Simulation summary

## L10 MnPd
GGA-PBEsol results
remark: not the ground state
mass density: 9.242 g/cm^3
average distance from each atom to its closest neighbor: 2.672 Å
unit-cell parameter a: 2.936 Å
cell parameter along the c axis: 3.363 Å
mean bond length between the Mn site and its 12 nearest neighbours: 2.760 Å
observed: a = 2.877, c = 3.585 Å (diffraction)

## cubic stannous telluride
GGA-PBEsol results
mass density: 6.605 g/cm^3
average distance from each atom to its closest neighbor: 3.140 Å
unit-cell parameter a: 6.280 Å
mean bond length between the Sn site and its 6 nearest neighbours: 3.140 Å
observed: density = 6.472 g/cm³ (cubic, single crystal, 80 K), a = 6.313 Å (300 K)

## orthorhombic In1 Li3 Se2 (Cmme, No. 67), pressure: 0.5 GPa
GGA-PBEsol results
mass density: 3.385 g/cm^3
average distance from each atom to its closest neighbor: 2.572 Å
minimum first-shell coordination distance d_min of Li: 2.570 Å
distance from Li to its farthest first-shell neighbor: 2.718 Å
volume strain εV: -18.37 %

## tetragonal Ag1 Na1 O1 (I4/mmm, No. 139)
r2SCAN meta-GGA results
mass density: 4.790 g/cm^3
average distance from each atom to its closest neighbor: 2.148 Å
unit-cell parameter a: 9.415 Å
cell parameter along the c axis: 4.594 Å
mean bond length between the Na site and its 4 nearest neighbours: 2.325 Å
observed: a = 9.52, c = 4.617 Å

## HfNi5 (F-43m)
DFT-LDA results
mass density: 11.33 g/cm^3
average distance from each atom to its closest neighbor: 2.425 Å
unit-cell parameter a: 6.516 Å
mean bond length between the Hf site and its 16 nearest neighbours: 2.733 Å
observed: a = 6.69 Å (fcc)

## ZrVC2 (R-3m)
GGA-PBEsol results
mass density: 6.478 g/cm^3
average distance from each atom to its closest neighbor: 2.163 Å
unit-cell parameter a: 3.115 Å
cell parameter along the c axis: 15.21 Å
mean bond length between the V site and its 6 nearest neighbours: 2.123 Å

## PdAs2S6 (C2/m)
rev-vdW-DF2 results
mass density: 4.182 g/cm^3
average distance from each atom to its closest neighbor: 2.286 Å
unit-cell parameter a: 10.68 Å
length of lattice vector b: 3.590 Å
cell parameter along the c axis: 9.655 Å
β angle of the conventional unit cell: 105.7 deg

## trigonal Pb1 S3 Se3 Zn5 (P3m1, No. 156)
GGA-PBE results
mass density: 5.002 g/cm^3
average distance from each atom to its closest neighbor: 2.446 Å
unit-cell parameter a: 4.005 Å
cell parameter along the c axis: 20.73 Å
mean bond length between the Pb site and its 4 nearest neighbours: 2.838 Å

## caesium silver indium chloride double perovskite (Fm-3m, No. 225), +3% (001) biaxial strain
GGA-PBEsol results
mass density: 4.019 g/cm^3
average distance from each atom to its closest neighbor: 2.759 Å
minimum first-shell coordination distance d_min of Cs: 3.685 Å
distance from Cs to its farthest first-shell neighbor: 3.781 Å
out-of-plane strain normal to (001): -2.443 %

## tetragonal Mn3 W1 Zn4 (P4/mmm, No. 123)
GGA-PBEsol results
mass density: 9.543 g/cm^3
average distance from each atom to its closest neighbor: 2.553 Å
unit-cell parameter a: 6.190 Å
cell parameter along the c axis: 2.771 Å
mean bond length between the W site and its 8 nearest neighbours: 2.667 Å

## trigonal Hf1 Mo1 S1 Te3 (P3m1, No. 156)
rev-vdW-DF2 results
mass density: 7.472 g/cm^3
average distance from each atom to its closest neighbor: 2.698 Å
unit-cell parameter a: 3.606 Å
cell parameter along the c axis: 13.60 Å
mean bond length between the Hf site and its 3 nearest neighbours: 2.526 Å

## tetragonal F4 Hg1 K2 (I4/mmm, No. 139)
GGA-PBEsol results
mass density: 4.309 g/cm^3
average distance from each atom to its closest neighbor: 2.319 Å
unit-cell parameter a: 4.581 Å
cell parameter along the c axis: 13.03 Å
mean bond length between the K site and its 9 nearest neighbours: 3.024 Å